{"compound": "AlB2-type VB2", "space_group": "P6/mmm, #191", "method": "optB88-vdW", "elastic stiffness coefficient c33 [GPa]": 472, "elastic stiffness coefficient c44 [GPa]": 213, "elastic stiffness coefficient c66 [GPa]": 274}
{"compound": "delta-Ni2Si", "method": "AM05", "heat of formation [eV per atom]": -0.66, "expt.": "formation enthalpy -34.1 kcal/mol (orthorhombic, 298 K)"}
{"compound": "δ-WC", "method": "PBE", "heat of formation [eV per atom]": -0.14, "expt.": "formation enthalpy -40.166 kJ/mol (298 K)"}
{"compound": "CuSr2O2Br2", "space_group": "I4/mmm, #139", "method": "B3LYP", "remark": "it relaxed far from the starting structure", "calculated smallest direct gap [eV]": 3.27}
{"compound": "SrGeO3", "space_group": "Pm-3m", "method": "r²SCAN0", "high-frequency relative permittivity": 3.73}
{"compound": "lanthanum cobalt germanide LaCoGe3", "space_group": "I4mm, #107", "method": "MS2", "net magnetization [μ_B/atom]": 0.00}
{"compound": "monoclinic CuF2", "method": "vdW-DF-cx", "spin moment at the Cu site [μB]": 0.60, "expt.": "ordered moment 0.75 μB (monoclinic distorted rutile, for Cu, neutron powder diffraction)"}
{"compound": "seligmannite CuPbAsS3", "method": "PBE0", "calculated smallest direct gap [eV]": 2.45, "expt.": "band gap 1.33 eV (295 K)"}
{"compound": "rocksalt CsH", "space_group": "Fm-3m, #225", "method": "MS2", "calculated smallest direct gap [eV]": 2.82, "expt.": "band gap 4.4 eV (at zero pressure)"}
{"compound": "CsCl-type CsBr", "space_group": "Pm-3m, #221", "method": "r²SCAN+rVV10, Reuss's bound at 300 K", "bulk modulus [GPa]": 15, "expt.": "bulk modulus 15.9 GPa (single crystal, 293 K, from single-crystal elastic constants)"}
{"compound": "Sc-Au compound ScAu2", "space_group": "I4/mmm, #139", "method": "PBE0", "lattice parameter along the a axis [Å]": 3.525, "c-axis length [Å]": 8.847, "expt.": "a = 3.508, c = 8.725 Å (MoSi2 type)"}
{"compound": "Cr", "space_group": "Im-3m", "method": "r²SCAN", "remark": "in its own antiferromagnetic order", "net magnetization [μ_B/atom]": 0.00}
{"compound": "BiRbGeS4", "space_group": "P2_1/c, #14", "method": "r²SCAN", "heat of formation [eV per atom]": -0.76}
{"compound": "D022 Ni3V", "method": "revPBE+D3", "lattice parameter along the a axis [Å]": 3.470, "c-axis length [Å]": 7.087, "expt.": "a = 3.542, c = 7.173 Å (D022)"}
{"compound": "TlCl", "space_group": "Pm-3m", "system": "on the r2SCAN+rVV10 structure", "method": "HISS", "calculated smallest direct gap [eV]": 3.00, "expt.": "smallest direct gap 3.42 eV"}
{"compound": "LiH3Se2O6", "space_group": "Pc, #7", "method": "vdW-DF-cx", "lattice parameter along the a axis [Å]": 5.459, "b [Å]": 7.865, "c-axis length [Å]": 7.056, "lattice parameter β [°]": 122.11}
{"compound": "zincblende ZnSe", "system": "on the r2SCAN structure", "method": "AFQMC, under hydrostatic pressure", "remark": "in a supercell of 8 atoms, carried to the infinite crystal by the RPA", "bulk modulus [GPa]": 73, "expt.": "bulk modulus 62.4 GPa (zincblende)"}
{"compound": "InSb2Se4Br", "space_group": "C2/m", "method": "PBEsol", "lattice parameter along the a axis [Å]": 20.740, "b [Å]": 3.999, "c-axis length [Å]": 11.878, "lattice parameter β [°]": 119.02, "expt.": "a = 20.772, b = 4.002, c = 11.939 Å (293 K, X-ray diffraction, on the paper's own axes)"}
{"compound": "double perovskite NbAlCa2O6", "method": "HSEsol", "atomic volume [Å^3/atom]": 10.8}
{"compound": "γ′-Fe4N", "space_group": "Pm-3m, #221", "method": "r²SCAN", "net magnetization [μ_B/atom]": 2.18, "expt.": "saturation moment per atom 1.78 μB (0 K, absolute saturation)"}
{"compound": "orthorhombic PdSe2", "method": "rev-vdW-DF2", "heat of formation [eV per atom]": -0.27}
{"compound": "NaYbP2S6", "space_group": "P-1", "method": "r²SCAN+rVV10, corrected for spin-orbit coupling", "heat of formation [eV per atom]": -1.00}
{"compound": "marcasite-type RuP2", "space_group": "Pnnm, #58", "method": "PBEsol", "atomic volume [Å^3/atom]": 14.3, "expt.": "volume 14.42 Å³/atom (diffraction)"}
{"compound": "ZrSiS", "space_group": "P4/nmm, #129", "method": "MS2", "atomic volume [Å^3/atom]": 16.9, "expt.": "volume 16.86 Å³/atom (diffraction)"}